{"compound": "rhombohedral barium bismuthate", "system": "+1.5% (11-20) biaxial strain", "method": "DFT-PBEsol", "remark": "doubtful: the cells may differ in a second way, such as a distortion that only some of them made, so their differences needn't come from the stated change; without LO-TO splitting", "highest zone-center phonon frequency [cm-1]": 473, "lab value": "unstrained BaBiO3 (monoclinic distorted perovskite, C2/m): highest zone-centre phonon = 570 cm⁻¹ (Raman scattering)"}
{"compound": "CsF2", "space_group": "#139", "system": "[110]–[001] shear strain: +5.4%", "method": "HISS", "remark": "doubtful: the cell may not be fully relaxed; without LO-TO splitting", "highest zone-center phonon frequency [cm-1]": 299}